Simulation summary

[Boltzmann equation in r2SCAN+rVV10] Mg4Te3S (Pmm2, #25): fractional contribution of intermode tunnelling to κ_ph at T = 300 K from the phonon Boltzmann equation in r2SCAN = 0.94 %, lattice thermal conductivity anisotropy ratio κ_max/κ_min at 300 K (BTE, r2SCAN) = 1.37, κ_lat along the lowest-conductivity axis (T = 300 K, r2SCAN+rVV10) = 7.00 W/(m·K), mean relative phonon linewidth at 300 K (BTE, r2SCAN) = 0.87 %, average lattice thermal conductivity at 300 K from the Boltzmann transport equation with r2SCAN = 7.91 W/(m·K)
[DFT-r2SCAN] SrRhSi3 (I4mm), (112) surface: surface energy per unit area = 1.07 J/m2
[r2SCAN+U] Cu4Tl3KO4 (C2, #5): magnetic moment = 0.00 μB/atom
[DFT-r2SCAN] MoHfC2 (R-3m, #166): ρ = 10.99 g cm⁻³, cohesive energy E_c = 7.35 eV/atom, D(E_F) = 0.30 per eV per atom
[DFT-HSE06] FeCuLa2O6 (R-3, #148): theoretical VBM–CBM gap = 1.48 eV
[DFT-r2SCAN] HfSi2O6 (Pbcn, #60): volume = 12.5 A^3/atom
[PBEsol with the coupling to phonons] Mo2TiC2 (R-3m, #166): γ = 11.67 mJ/(mol K²)
[DFT-r2SCAN] NaGa2N5 (Cmc2_1, #36): ρ = 3.97 g cm⁻³, ΔE vs. competing phases = 60 meV/atom, cohesive energy E_c = 4.17 eV/atom
[r2SCAN+U] V3In2Ag3O12 (Ia-3d, #230): bulk modulus B = 93 GPa
[DFT-r2SCAN] ReB (P6_3/mmc, #194): magnetic moment = 0.00 μB/atom
[r2SCAN+rVV10] CaY3Te4 (Pm-3m): volume = 29.4 A^3/atom
[DFT-r2SCAN] Sn5Co2 (C2/c, #15): volume = 19.9 A^3/atom
[derived from AMSET without the carriers' screening of phonons (r2SCAN's bands fitted to HSE06's, with spin-orbit coupling), and from the phonons' Boltzmann equation (r2SCAN+rVV10)] Au3InO6 (R-3m), temperature: 300: maximum n-type thermoelectric figure of merit at 900 K (κ_L scaled from 300 K) = 0.11
[DFT-HSE06] Pa2CuAgN4 (P-6m2, #187): volume = 16.4 A^3/atom
[r2SCAN+rVV10] Al2MgSiP4 (Pmc2_1, #26): modulus of rigidity = 44 GPa, Young's modulus E = 112 GPa
[r2SCAN+rVV10] HfAs2S2 (R-3m, #166): magnetic moment = 0.00 μB/atom
[r2SCAN+rVV10] Sn2Na2K2Sb2IBr (0001) surface (R3m, #160) (remark: may be polar): surface energy per unit area = 0.69 J/m2
[r2SCAN+U] titanium(II) oxide (TiO) (P-62m, #189): volume = 10.5 A^3/atom [experiment: TiO (Fm-3m): volume = 9.89 Å³/atom (diffraction)]
[DFT-r2SCAN] TaRb2SbO6 (Fm-3m, #225): E_f = -2.24 eV/atom
[r2SCAN+rVV10] WYB4 (221) surface (Cmmm, #65): surface energy per unit area = 2.72 J/m2
[DFT-PBEsol] AlGa3Cu3 (P-3m1, #164): volume = 15.0 A^3/atom
[phonons at Γ and the response to a field (r2SCAN+rVV10)] barium tritelluride (BaTe3) (P-42_1m, #113), temperature: 600, bands: hse06, carriers: holes, doping: 19: static dielectric constant ε_s (AMSET input) = 21.7, effective polar-mode energy E_po = 13 meV
[DFT-HSE06] SnZrO3 (R-3, #148): theoretical VBM–CBM gap = 3.49 eV
[DFT-r2SCAN] TaLaCa2O6 (112) surface (P-1, #2): surface energy per unit area = 1.16 J/m2
[Boltzmann equation in PET-MAD, on a structure that the potential relaxed and DFT didn't] Be2B2O5 (P2_1, #4), temperature: 300: relative coherence contribution to the lattice thermal conductivity at 300 K (BTE, machine-learned potential) = 0.36 %, relative contribution of four-phonon processes to the scattering of heat-carrying modes at 300 K, from the Boltzmann transport equation with a machine-learned potential = 1.8 %, MLIP-BTE mean free path Λ_50 at 50% thermal conductivity accumulation at 300 K = 151.2 nm, κ_lat (a axis, 300 K, MLIP-BTE) = 70.45 W/(m·K), bb component of the lattice thermal conductivity tensor at 300 K (BTE with MLIP force constants) = 106.55 W/(m·K), κ_ph ∥ c (300 K, BTE, ML potential) = 66.69 W/(m·K)
[DFT-r2SCAN] Ge4W3N9 (P-6m2): E_f = -0.32 eV/atom
[DFT-r2SCAN] yttrium monocarbide (YC) (C2/m, #12): volume = 19.7 A^3/atom
[DFT-HSE06] Na4Ba3Ge2N6 (C2/m): theoretical VBM–CBM gap = 2.19 eV
[r2SCAN+rVV10] Ti2Te (P4/nmm, #129): ρ = 5.75 g cm⁻³, ΔE vs. competing phases = 65 meV/atom, cohesive energy E_c = 4.62 eV/atom, D(E_F) = 0.45 per eV per atom
[DFT-r2SCAN] NaLi3Cu2Sn2 (P3m1): a* − b* = -3.0
[DFT-r2SCAN] Zn4Pt (13-1) surface (Cm, #8): surface energy per unit area = 1.22 J/m2
[DFT-r2SCAN] Ga2Ge2Se (I41/amd), (112) surface: electron work function = 4.75 eV